Simulation summary

Calculations on NiAsO3 in P-31m (double counting: following, bands: r2scan, kelvin: 600, wavelength: 633) with r2SCAN+DMFT at 600 K with no U on the anions yield a calculated paramagnetic bandgap E_g in the dynamical mean-field theory optics calculation of 1.9 eV, a 633 nm optical reflectivity within DMFT of 14 %, a DMFT absorption coefficient at 633 nm of 0.1 per μm, an optical absorption edge of the insulator at α = 5 μm⁻¹ from dynamical mean-field theory of 2.7 eV and a solar-weighted absorptance of the 200-nm-thick insulator film from dynamical mean-field theory of 16 %.

With r2SCAN+rVV10, we obtain for the (211) face of cubic K3SbSe3 in P213 a surface formation energy of 0.38 J/m2.

Calculations on orthorhombic Sn2IrCa in Cmcm with the bands' velocities (r2SCAN, with PBEsol's spin-orbit correction) yield a plasma frequency ω_p (r²SCAN, with any spin-orbit correction) of 3.72 eV.

Calculations on Ca(SH)Br in P63mc with r2SCAN+rVV10 yield a density ρ of 2.61 g/cm3, a formation energy ΔE_cp relative to the most competing phases of 29 meV atom⁻¹ and a cohesive energy (E_coh) of 3.80 eV atom⁻¹.

Calculations on monoclinic NiTeO4 in P21/c (temperature: 300, mass of: Te, mass: 183.8) with Boltzmann equation in r2SCAN, with Te's mass set to 183.8 yield an average frequency-normalised phonon broadening at 300 K from Boltzmann transport in r2SCAN with a modified mass for one element of 0.92 %, a share of κ_lat due to interband phonon tunnelling at 300 K (r2SCAN, Boltzmann equation, mass substitution on one element) of 1.01 %, a 4-phonon to total scattering rate ratio τ_4ph⁻¹/τ_tot⁻¹ for heat-carrying modes with one element's mass rescaled (phonon BTE, r2SCAN, 300 K) of 3.6 % and a mean free path above which phonons carry half of the heat at 300 K (Boltzmann transport equation, r²SCAN, altered mass for one element) of 62.7 nm.

Calculations on BiScO4 in P2/c with r2SCAN with the gap of HSE06, with independent particles yield a k_film(365 nm) of 0.42 and a n_film(365 nm) of 2.75.

Calculations on the (33-1) face of monoclinic Hg2MgTe3 in Cc with r2SCAN+rVV10 yield a surface formation energy of 0.32 J/m2.

Calculations on orthorhombic V3NbO8 in Amm2 with r2SCAN+U yield an enthalpy of formation of -2.64 eV atom⁻¹.

With r²SCAN, we obtain for the (110) face of gamma''-Ni3Nb in I4/mmm (no spin) a WF of 4.58 eV.

With Eliashberg theory (on r2SCAN's linear response, with PBEsol's spin-orbit correction), we obtain for GaTa2C MAX phase a λ⟨ω²⟩ (r2SCAN, with any SOC correction) of 510 meV² and a logarithmic average phonon frequency ω_log of 18.6 meV.

Calculations on monoclinic In5TlS8 in Cm with HSE06 yield a valence-band N_v*K* at the HSE06 level of 3.5, a HSE06 hole effective mass along the lightest direction of 0.76 mₑ, a HSE06 hole effective mass along the heaviest direction of 3.98 mₑ, a minimum vertical separation between the two highest valence bands near the VBM (HSE06) of 0.04 eV, an assured N_v*K* for holes (HSE06) of 3.0 and an assured hole DOS mass m_dh calculated with the HSE06 hybrid functional of 2.53 mₑ.

With r2SCAN, for the best-conducting or the mean polarisation, we obtain for tetragonal In8S in I4/mmm an energy ħω_pl of the lowest plasma resonance (highest-conductivity or mean polarisation) of 11.73 eV.

Calculations on tetragonal Ga2Se5 in I4/m (gap: HSE06, wavelength: 589, thickness: 500) with r2SCAN+rVV10 with independent particles and HSE06's gap, where absorption reaches 1 per μm (remark: by direct transitions alone, 0.07 eV above the indirect gap) yield a photon energy at which the absorption coefficient reaches 1 μm⁻¹ of 2.36 eV.

With isotropic Eliashberg theory in r2SCAN, we obtain for tetragonal In4PS3 in I4/mmm a superconducting T_c within the isotropic approximation to Eliashberg theory of 9.4 K.

With r²SCAN, we obtain for CaC2-type barium dioxide (remark: without LO-TO splitting) a highest-frequency Γ mode without LO–TO splitting of 908 cm^-1. As measured, it has a highest zone-centre phonon of 843 cm⁻¹ (powder, Raman).

Calculations on monoclinic Tm2C2Te in C2/m (temperature: 300) with r2SCAN+rVV10 yield a four-phonon (4ph) share of scattering among the phonons responsible for heat transport at 300 K from the Peierls–Boltzmann equation in r2SCAN of 12.8 %, a phonon mean free path at 50% cumulative lattice thermal conductivity at 300 K (BTE, r2SCAN) of 23.3 nm and an increase in lattice thermal conductivity on isotopic purification at 300 K (dispersion-corrected r2SCAN) of 2.33 %.